DFT results

DFT-PBEsol gives In2Ga2AlP5 in R3m a softest optical mode frequency at q = 0 (negative if unstable) of 42.18 cm⁻¹. PBE+D3(BJ) predicts that Mg2CdCl6 in P-31m (remark: doubtful) has a directional harmonic mean hole mass ⟨1/m_h*⟩⁻¹ of 1.775 mₑ. PBE+D3(BJ) predicts that a two-dimensional structure of PbTl2GeTe2 in R3m (1-layer) has a heat of formation of 0.16 eV atom⁻¹. PBE+D3 predicts that a two-dimensional structure of BiSb3Te6 in Cm (1-layer) has an average electron effective mass of 0.10 mₑ. PBE+D3 predicts that wurtzite aluminum antimonide in P63mc (remark: doubtful: it includes the strain energy of another functional's geometry) has a heat of formation of -0.17 eV atom⁻¹. When AlSb (F-43m) is measured, the formation enthalpy is -50.2 kJ/mol. PBE+U gives the (010) surface of ScCu2InO4 in C2/m (8.1 Å film) (remark: doubtful: it includes the strain energy of another functional's geometry) a surface energy σ of 0.93 J/m². PET-OMat-S (machine-learned potential) predicts that CoNi2 in P-3m1 has a VRH shear modulus G of 98.06 GPa, a modulus of elasticity (Hill average) of 251.8 GPa, an elastic stiffness constant C11 of 357.1 GPa, an elastic stiffness constant C12 of 130.3 GPa, an elastic stiffness constant C13 of 98.95 GPa and an elastic stiffness constant C33 of 379.4 GPa. PBE+D3(BJ) gives a two-dimensional structure of 6H-cadmium iodide in P-3m1 (N = 2 layers) a VBM depth below vacuum of 6.26 eV. DFT (LDA) predicts that TaVF(0 1 0) in Cm (7.6 Å slab) has a surface energy σ of 1.87 J/m². RPBE+D3 predicts that Bi_{Se}[0] (next to 1 Bi and 5 Sb) in BiSb3Se2Te4 in P1 (30-atom supercell, referenced to the pure elements) (remark: doubtful: it includes the strain energy of another functional's geometry) has a formation enthalpy of 1.50 eV. PBE0@PBE predicts that the (100) surface of BiSi2NbO8 in I-4m2 (10.3 Å film) has an electron affinity (EA) of 3.71 eV. DFT-r2SCAN predicts that V_{Th}[0] in ThSbTe in P4/nmm (24-atom host supercell) has a density of states within about 0.4 eV of the Fermi energy of 0.243 states/eV per atom. DFT-r2SCAN predicts that In_{Al} (site 1 of 3) in Al5B2P7 in Cm (substitution level 1/10) has a length of lattice vector a of 6.472 Å, a lattice parameter b of 25.77 Å, a c-axis length of 3.664 Å, a mean distance between the dopant and its 4 nearest neighbours of 2.491 Å and a change in cell volume per atom of 1.555 %. B3LYP predicts that Ba2CaMoO6 in I4/m has a calculated max. energy gap near E_F of 3.854 eV and a calculated energy gap between occupied and unoccupied states of 3.854 eV. rSCAN gives Mg5ZnO6 in P2/m a calculated max. energy gap near E_F of 4.152 eV and a calculated energy gap between occupied and unoccupied states of 4.152 eV. DFT-PBEsol gives lithium carbonate in C2/m a cell volume per atom of 8.9 Å^3/atom. When Li2CO3 (C2/c) is measured, the volume is 9.74 Å³/atom (diffraction). DFT-r2SCAN predicts that V_{C}[0] (next to 3 Hf and 3 Ta) in HfTaNbC3 in P3m1 (24-atom host supercell) has a density of states within about 0.4 eV of the Fermi energy of 0.298 states/eV per atom. PBE+D3(BJ) predicts that H_{i}[0] in ZrSeTe in P3m1 (27-atom supercell, referenced to the pure elements) has a formation enthalpy of 0.39 eV. DFT-PBE gives ordered GaAs0.4Sb0.6 in R3m a length of lattice vector a of 4.272 Å, a c-axis length of 52.19 Å, a mass density of 5.216 g/cm^3, an avg. NN distance r_NN of 2.578 Å and a smallest interatomic separation of 2.484 Å. DFT-PBE predicts that BaSrTi2O6 in R3m has a mass density of 5.388 g/cm^3, an avg. NN distance r_NN of 2.048 Å, a length of lattice vector a of 5.651 Å, a c-axis length of 13.93 Å, a Ba–neighbour distance averaged over the 12 closest atoms of 2.834 Å and a Sr–neighbour distance averaged over the 12 closest atoms of 2.835 Å. DFT-PBE gives Ga substituting for Al (site 2 of 3) in D023 ZrAl3 in I4/mmm (16.7% Ga) a density of states within about 0.4 eV of the Fermi energy of 0.275 states/eV per atom. PET-OMAD-S (machine-learned potential) gives a two-dimensional structure of MoReSe4 in Cm (1-layer) (remark: doubtful: it includes the strain energy of another functional's geometry) a heat of formation of -0.43 eV atom⁻¹. DFT-PBEsol predicts that Mg2ZnO3(0 0 1) in Immm (17.9 Å slab) has a surface energy σ of 2.20 J/m². RPBE predicts that V_{H}[0] in HCdOCl in P63mc (32-atom host supercell) has a net spin magnetic moment per cell of 1 Bohr magnetons and a maximum local spin moment of 0.851 Bohr magnetons.